CaNdAlO4 in I4mm / r2SCAN / bulk modulus B_0 176 GPa
alpha-CaAlF5 in C2/c / r2SCAN / bulk modulus B_0 86 GPa
ScTi2TaC4 in R-3m / r2SCAN / bulk modulus B_0 246 GPa
Th2CuGa2Si3 in P3m1 / r2SCAN / bulk modulus B_0 103 GPa
Cd2SiO4 in Pnma / r2SCAN / bulk modulus B_0 124 GPa; vs measured: Cd2SiO4 (Fddd): bulk modulus 119.5 GPa (by diffraction, on a single crystal)
Ca3Pt2 in R-3 / r2SCAN / bulk modulus B_0 52 GPa
Mn3O(SeO3)3 in C2/m / r2SCAN / bulk modulus B_0 45 GPa
Sr3As2O6 in R-3 / r2SCAN / bulk modulus B_0 76 GPa
Pd11Se10 in P4/mmm / PBEsol / bulk modulus B_0 100 GPa
Rb4Sn2Te7 in C2 / r²SCAN+rVV10 / bulk modulus B_0 12 GPa
PON in I2_12_12_1 / r2SCAN / bulk modulus B_0 58 GPa; vs measured: PON (cristobalite-type, I-42d): bulk modulus 80 GPa (298 K, rough Birch-Murnaghan fit to all P-V data, including above the 12-20 GPa transition, synchrotron X-ray diffraction compression)
Sm3Au3Sb4 in I-43d / r²SCAN+rVV10 / bulk modulus B_0 89 GPa
BiSb2Te3 in P-3m1 / r²SCAN+rVV10 / bulk modulus B_0 33 GPa
MgPtSi in Pnma / r2SCAN / bulk modulus B_0 132 GPa
TaNCl2 in C2/m / r²SCAN+rVV10 / bulk modulus B_0 30 GPa
Ni2GaSi in P2_1/m / PBEsol / bulk modulus B_0 160 GPa
Cs2Zn25Te26 in P-4m2 / r²SCAN+rVV10 / bulk modulus B_0 46 GPa
cubic Y2O3 in Ia-3 / r2SCAN / bulk modulus B_0 149 GPa; vs measured: bulk modulus 148.9 GPa (polycrystal, 99.7% dense, ultrasonic)
Cd4Se3S in I-42m / r2SCAN / bulk modulus B_0 54 GPa
Y5Si3 in I4/mcm / PBEsol / bulk modulus B_0 72 GPa
BaLa3Ru7IrB8 in P-1 / r2SCAN / bulk modulus B_0 168 GPa
SrNbO3 in P-1 / r2SCAN / bulk modulus B_0 117 GPa
Bi2Mg4Al8Te13 in I-4 / r²SCAN+rVV10 / bulk modulus B_0 32 GPa
Lu2WO6 in P4_2/mnm / r2SCAN / bulk modulus B_0 188 GPa